{"formula": "K2Ga4O7", "sg": "P-31m", "xc": "r²SCAN+rVV10, averaged at 300 K", "mean hole effective mass mh* [m₀]": 2.47}
{"formula": "SbAsSe3", "sg": "Pnma", "case": "As vacancy", "xc": "the study of a defect in HSE06 (with r²SCAN+rVV10's lattice and size correction)", "EC − ED (HSE06) [eV]": 0.41, "defect acceptor charge transition level (CTL) relative to EV from the HSE06 hybrid functional [eV]": 0.58, "deepest defect energy level above the VBM or below the CBM, whichever is closer (DFT-HSE06) [eV]": 0.41}
{"formula": "GaAl2N3", "sg": "Cm", "case": "(111)-oriented surface", "xc": "r²SCAN+rVV10", "surface energy σ [J/m²]": 2.44}
{"formula": "BaNb2V2O11", "sg": "R-3m", "xc": "an optimally tuned hybrid (PBE-based)", "SR exact-exchange weight from optimal tuning [%]": 21.2, "Wannier function spread (tuning orbital) [Å²]": 1.21}
{"formula": "Ca2Pt2Sb", "sg": "Immm", "case": "(112) surface, sites: 2", "xc": "the study of adsorption in the RPA (on RPBE's orbitals and structures)", "RPA site energy difference for adsorbed H (atop minus most favorable other site) [eV]": 0.19}
{"formula": "rock-salt scandium(III) nitride", "sg": "Fm-3m", "xc": "r²SCAN+rVV10", "volume per atom [Å³ per atom]": 11.3, "measured": "volume 10.94 Å³/atom (diffraction)"}
{"formula": "Sc4InN3", "sg": "P63/mmc", "case": "(0001)-oriented surface", "xc": "the study of adsorption in HSE06+D4 (starting from r²SCAN's structures)", "E_ads of CO (HSE06+D4) [eV]": -3.17}
{"formula": "stannite CuZn2GaS4", "xc": "r2SCAN", "calculated Eg [eV]": 1.75}
{"formula": "kesterite-type copper zinc tin selenide", "xc": "the study of doping limits (r²SCAN, against HSE06's band edges)", "p-type pinning energy relative to the VBM [eV]": 0.12, "n-type doping limit below the conduction band minimum [eV]": 0.17}
{"formula": "wurtz-stannite Ag2CdSiS4", "case": "Zn in an interstitial position", "xc": "the study of a defect (r²SCAN, against HSE06's band edges)", "formation energy of the defect with the Fermi level at mid-gap, under growth conditions that favour it [eV]": 2.81, "interstitial formation energy at mid-gap (elemental reference) [eV]": 1.50}
{"formula": "chalcopyrite-type zinc silicon diphosphide", "case": "(110)-oriented surface, atoms: as cut", "xc": "r²SCAN+rVV10", "ionisation energy I at the semilocal level [eV]": 5.55, "semilocal EA [eV]": 4.05}
{"formula": "HfTi3N", "sg": "C2/m", "case": "(100)-oriented surface", "xc": "r2SCAN", "surface energy σ [J/m²]": 2.08}
{"formula": "olivine-type cadmium orthogermanate", "sg": "Pnma", "case": "(100)-oriented surface, atoms: as cut", "xc": "r2SCAN", "ionisation energy I at the semilocal level [eV]": 4.97, "semilocal EA [eV]": 3.22}
{"formula": "zinc-blende beryllium monosulfide", "case": "(110)-oriented surface", "xc": "HSE06, as a correction to r²SCAN+rVV10", "ionisation energy calculated with HSE06 [eV]": 7.07, "electron affinity χ of the lowest-energy surface calculated with HSE06 [eV]": 2.99}
{"formula": "Co2FeAl", "sg": "Fm-3m", "case": "(111) surface", "xc": "r2SCAN", "surface energy σ [J/m²]": 2.98}
{"formula": "Ca5Si2N6", "sg": "C2/m", "xc": "HSE06", "calculated smallest direct band-gap energy Eg,dir [eV]": 3.77, "ρ [g/cc]": 3.08, "decomposition energy (negative if stable) [meV per atom]": -33}
{"formula": "ScAuGe", "sg": "P63mc", "case": "(20-23)-oriented surface", "xc": "r²SCAN+rVV10", "surface energy σ [J/m²]": 1.58}
{"formula": "YIr3B2", "sg": "P6/mmm", "case": "(11-21)-oriented surface, sites: 1", "xc": "RPA, on RPBE's structures", "adsorption energy ΔE_ads of C at the random-phase approximation (RPA) level [eV]": 1.18, "adsorption energy ΔE_ads of O at the random-phase approximation (RPA) level [eV]": -1.35, "ΔΔE_ads(C − O) at the RPA level [eV]": 2.53}
{"formula": "Ga16Mo7SeO48", "sg": "Fmmm", "xc": "r²SCANh", "calculated Eg [eV]": 1.88}
{"formula": "HfMoAl", "sg": "Imma", "case": "(101) surface", "xc": "r2SCAN", "surface energy σ [J/m²]": 2.21}
{"formula": "Ag2CdIn2S5", "sg": "C2221", "xc": "r2SCAN", "net magnetic moment μ [μB per atom]": 0.00}
{"formula": "TaMnPt2", "sg": "P4/mmm", "xc": "r2SCAN", "maximum local magnetic moment [Bohr magnetons]": 4.07, "magnetization [T]": 0.00, "abs((N_↑ − N_↓)/(N_↑ + N_↓)) at EF [%]": 0.00, "energy advantage of parallel spin alignment over the best alternative arrangement [meV per magnetic atom]": -156}
{"formula": "La8Ir24Al15Si", "sg": "Cmm2", "xc": "PBEsol", "net magnetic moment μ [μB per atom]": 0.00}
{"formula": "SrZn2As2", "sg": "Pnma", "xc": "r2SCAN", "E_form [eV atom⁻¹]": -0.79}